Calculated properties

Calculations on SnPtS4 (P2/m) with TASK yield a harmonic mean of the directional hole effective masses of 0.584 m_0.

Experiment gives YRh3B (Pm-3m) a volume of 14.44 Å³/atom (diffraction). With DFT (r2SCAN), we obtain for cubic perovskite YRh3B a V/N of 15 Å^3/atom.

With PET-MAD-S 1.6 (machine-learned potential), we obtain for Nb3ZrN4 (C2/m) a modulus of rigidity (Hill average) of 103.9 GPa, a VRH Young's modulus of 272.8 GPa, a VRH Poisson's ratio of 0.313, a polycrystalline longitudinal elastic wave velocity vl of 6.949 km/s, an aggregate shear-wave velocity VS of 3.626 km/s and a Debye temperature derived from elastic moduli of 540.0 K.

When CaS (Fm-3m) at ambient pressure is measured, the band gap is 4.4 eV. With HSE06@PBE, we obtain for rock-salt CaS (Fm-3m) (pressurized to 1 GPa) a theoretical energy band gap of 3.6 eV.

Calculations on Pb2HfTiO6 (Amm2) with PBE+U yield a V/N of 14 Å^3/atom.

As measured, WO3 (P4/nmm) has a volume of 13.83 Å³/atom (diffraction). With DFT (r2SCAN), we obtain for WO3 (P4/nmm) a V/N of 14 Å^3/atom.

With DFT (r2SCAN), we obtain for Ru3RhCo2Al6 (Cmmm) (under biaxial strain of +0.8% in the (001) plane) a unit cell dimension a of 5.889 Å, a b lattice parameter of 17.65 Å, a lattice parameter c of 2.948 Å, a crystallographic density Dx of 7.431 g/cm^3, a mean NN distance of 2.531 Å and a minimum first-shell coordination distance d_min of Co of 2.513 Å.

Calculations on Co7AuIn4 (P2/m) with DFT (LDA) yield a magnetic moment per atom of 0.6 μ_B/atom.

With DFT (PBE), we obtain for CrZn2Te3 (Imm2) (pressurized to 3 GPa) a magnetic moment per atom of 0.7 μ_B/atom.

Calculations on MoSeTe (P3m1) (under biaxial strain of +1.5% in the (0001) plane) with PET-OMat-S+D3(BJ) (machine-learned potential) yield a V/N of 22 Å^3/atom.

Calculations on Fe4CSi3 (R3) with MACE-MPA-0 (machine-learned potential) yield a V/N of 10 Å^3/atom.

Experiment gives SnTe (Fm-3m) a volume of 31.11 Å³/atom (diffraction). With DFT (r2SCAN), we obtain for rock-salt SnTe (Fm-3m) a V/N of 32 Å^3/atom.

With DFT (r2SCAN), we obtain for Pb2Sn8Se5Te5 (Cm) (-2.4% biaxial strain in the (001) plane, other dimensions held) a mean NN distance of 2.933 Å, a minimum first-shell coordination distance d_min of Se of 2.811 Å and a maximum first-shell bond length around selenium of 3.346 Å.

With HSE06@PBE, we obtain for ordered ZnS0.75Se0.25 (Pm) (uniaxial strain ε = +0.75% along [001]) a theoretical energy band gap of 2.9 eV.

With DFT (LDA), we obtain for Sn2CGe (P-6m2) (remark: doubtful) an average Fermi velocity of 4.616 10⁵ m/s.

When LaZn (Pm-3m) is measured, the volume is 26.37 Å³/atom (diffraction). With PET-OMAD-S (machine-learned potential), we obtain for CsCl-type LaZn (Pm-3m) a V/N of 25 Å^3/atom.